| Compound | Symmetry | System | Functional | Result | lab value |
|---|---|---|---|---|---|
| hexagonal LaPt$_{4}$B | P6/mmm | (11-22) surface plane | DFT-r2SCAN | surface energy 1.6 J/m² | - |
| lanthanum zirconate pyrochlore | - | - | DFT-HSE06 | calculated band gap 5.6 eV | - |
| Ag (silver) | - | spin polarisation off | DFT-r2SCAN | volume 17 Å³ per atom | Ag (Fm-3m): volume 17.06 Å³/atom (diffraction) |
| monoclinic SbSe$_{2}$ | C2/m | - | r2SCAN+rVV10 | energy of formation -0.2 eV per atom | - |
| monoclinic CuZnGaSe$_{3}$ | Cm | - | r2SCAN+rVV10 | bulk modulus 71 GPa | - |
| hexagonal Hf$_{2}$GaC | P6$_{3}$/mmc | (10-10) surface plane, slab: large | DFT-r2SCAN | adsorption energy of H by r2SCAN -0.85 eV; adsorption energy of N by r2SCAN -2.17 eV; adsorption energy of H less that of N by r2SCAN 1.32 eV | - |
| monoclinic Bi$_{3}$AsTe$_{6}$ | Cm | - | r2SCAN+D4 | bulk modulus 26 GPa | - |
| RbCuZrTe3 | Cmcm | - | r2SCAN+rVV10 | volume 30 Å³ per atom | - |
| Li3AuS2 | Ibam | - | r2SCAN+rVV10 | energy of formation -1.2 eV per atom | - |
| tetragonal Ga2Ir2Pr | P4/nmm | - | DFT-r2SCAN | energy of formation -0.8 eV per atom | - |
| hexagonal Ca$_{3}$Bi$_{2}$Sb | P6$_{3}$/mcm | - | r2SCAN+rVV10 | volume 34 Å³ per atom | - |
| orthorhombic LiMg$_{6}$Ga | Amm2 | - | DFT-r2SCAN | shear modulus 23 GPa; Young's modulus 57 GPa | - |
| monoclinic Ho$_{3}$IrGe$_{3}$ | C2/m | - | DFT-r2SCAN | energy of formation -1.0 eV per atom | - |
| RbCuTe2 | P4/nmm | (102) surface | r2SCAN+rVV10 | surface energy 0.4 J/m² | - |
| chalcopyrite copper gallium diselenide | I-42d | - | DFT-r2SCAN | electronic permittivity by r2SCAN 9.45 | electronic permittivity 7.3 (chalcopyrite, from refractive index squared) |
| rhombohedral Mg$_{3}$MoO$_{6}$ | R-3 | - | DFT-r2SCAN | energy of formation -2.6 eV per atom | - |
| CaHf4Se8 | R-3m | - | r2SCAN+rVV10 | bulk modulus 44 GPa | - |
| orthorhombic Sr$_{2}$F$_{5}$ | Ibam | (010) surface plane | DFT-r2SCAN | ionization potential 8.3 eV | - |
| triclinic CsKGeS$_{2}$ | P-1 | - | r2SCAN+rVV10 | density 3.08 g/cm³; cohesive energy 3.41 eV/atom | - |
| pyrochlore bismuth zirconate | - | - | DFT-r2SCAN | shear modulus 77 GPa; Young's modulus 199 GPa | - |
| chalcopyrite silver indium telluride | - | spin polarisation off | r2SCAN+rVV10 | density 5.94 g/cm³; cohesive energy 3.03 eV/atom | AgInTe2 (I-42d): cohesive energy 2.68 eV per atom (heat of atomization); AgInTe2 (chalcopyrite, I-42d): density 6.08 g/cm³ |
| orthorhombic La$_{3}$AsS$_{6}$ | Cmc2$_{1}$ | - | DFT-HSE06 | calculated band gap 2.7 eV | - |
| orthorhombic HoPdGa$_{4}$ | Cmcm | ion: H, by: interstitial, directions: 1 | a learned potential (on structures that it relaxed and DFT didn't) | migration barrier for interstitial H along the easiest path, by a learned potential 0.15 eV | - |
| hexagonal ZrNiAl | P-62m | - | r2SCAN+rVV10 | surface energy of the lowest termination of the easiest face 2.27 J/m²; work function of the lowest termination of the easiest face 3.80 eV | - |